First-principles data

Ni<sub>2</sub>NbBO<sub>6</sub> in Pnma | HSE06 | calculated band gap 4.39 eV
Pb<sub>2</sub>HfO<sub>4</sub> in P2<sub>1</sub>/c | HSE06 | calculated band gap 3.78 eV
CdGa<sub>2</sub>Ge<sub>2</sub>Te<sub>2</sub>Br<sub>2</sub> in P-3m1 | G0W0 with spin-orbit coupling | calculated band gap 1.34 eV
ScSeI in Pmmn | HSE06 | calculated band gap 2.27 eV
W2O5Cl2 in C2/m | HSE06 | calculated band gap 2.56 eV
α-SnO in P4/nmm | HSE06 | calculated band gap 0.22 eV [expt.: band gap 0.7 eV]
RbK2Bi in P63/mmc | HSE06 | calculated band gap 0.38 eV
BSeCl in Amm2 | r2SCAN+rVV10 | calculated band gap 2.21 eV
HgPtO<sub>2</sub> in C2/m | HSE06 | calculated band gap 1.93 eV
LiSrBi<sub>2</sub>Br in I4/mmm | r2SCAN+rVV10 | calculated band gap 0.00 eV
SrIrAs in P2<sub>1</sub>3 | r2SCAN+rVV10 | calculated band gap 0.00 eV
LaGe<sub>5</sub> in Immm | r²SCAN | calculated band gap 0.00 eV [expt.: band gap 0 eV (a metal, no gap)]
NaLaRuH<sub>6</sub> in F-43m | r²SCAN | calculated band gap 2.63 eV
BaSrTi2O6 in R3m | DD-RSH-CAM with spin-orbit coupling | calculated band gap 4.68 eV [expt.: Ba0.5Sr0.5TiO3 (alloy, Pm-3m): optical gap 3.96 eV (film)]
RbCaAs in P4/nmm | DD-r2SCANH with spin-orbit coupling | calculated band gap 2.67 eV
half-Heusler yttrium platinum antimonide | HSE06 | calculated band gap 0.79 eV [expt.: band gap 0.16 eV (high-temperature resistivity)]
YTeBr in P21/m | r2SCAN+D4 | calculated band gap 1.79 eV
LaSeBr in P2<sub>1</sub>/c | HSE06 | calculated band gap 3.20 eV
copper(I) phosphide in Pm-3m | r²SCAN | calculated band gap 0.59 eV
RbKTa<sub>2</sub>O<sub>6</sub> in R3m | DD-r2SCANH with spin-orbit coupling | calculated band gap 4.30 eV
hafnium(IV) nitride in C2/m | r²SCAN | calculated band gap 1.30 eV [expt.: Hf3N4 (I-43d): band gap 2.05 eV (soft X-ray absorption and emission spectroscopy)]
KHgF<sub>3</sub> in R3c | HSE06 | calculated band gap 2.88 eV
SbPO4 in P21/m | DD-r2SCANH with spin-orbit coupling | calculated band gap 6.82 eV
Pb3(CN2)S2 in C2/m | r2SCAN+rVV10 | calculated band gap 1.62 eV